When monoclinic Ta3WAs4 (Cc, no. 9) is calculated with LDA, the density of states within about 0.4 eV of the Fermi level is 0.410 states/eV per atom.
When orthorhombic tantala (Ta2O5) (Cmmm, no. 65) (started as Cmmm) is calculated with MACE-MPA-0 (machine-learned potential), the volume is 14.2 Å³ per atom. In experiments on Ta2O5 (Pmmm), the volume is 12.73 Å³/atom (diffraction).